r²SCAN predicts that hexagonal perovskite Ba₅Ta₄O₁₅ has an optical dielectric constant of 4.37.
r2SCAN+U with independent particles and r2SCAN+U's gap predicts that perovskite potassium cobalt fluoride (structure optimized with r2SCAN+U) has an optical dielectric constant of 2.36. When KCoF3 (Pm-3m) is measured, the electronic permittivity is 2.25 (cubic perovskite).
PBE0 predicts that Ba₃MgSb₂O₉ in P6₃/mmc, hexagonal has an optical dielectric constant of 3.54.
revPBE gives zabuyelite (lithium carbonate) an optical dielectric constant of 2.31.
PBEsol predicts that barium tetratitanate (BaTi₄O₉) in Pmmn, orthorhombic has an optical dielectric constant of 5.76.
RPBE gives YVO4 in I41/amd an optical dielectric constant of 4.14.
RPBE gives orthoferrite TmFeO₃ an optical dielectric constant of 10.1.
B3LYP predicts that chalcopyrite CdSiAs2 in I-42d has an optical dielectric constant of 11.1. Experimentally, CdSiAs2 (I-42d) has an electronic permittivity of 11.6 (in the basal plane).
PBEsol gives orthorhombic CsPbBr3 in Pnma an optical dielectric constant of 4.58.
PBE predicts that BiTeI in P3m1 has an optical dielectric constant of 9.37. When it is measured, the electronic permittivity is 19 (in the basal plane).
HSE06 predicts that cubic aluminum phosphide has an optical dielectric constant of 7.22. In experiments on AlP (F-43m), the electronic permittivity is 7.4 (cubic).
r²SCAN gives chalcopyrite CuGaS2 in I-42d (on the r2SCAN+D4 structure) an optical dielectric constant of 7.39. Experimentally, CuGaS2 (I-42d) has an electronic permittivity of 6.15 (chalcopyrite).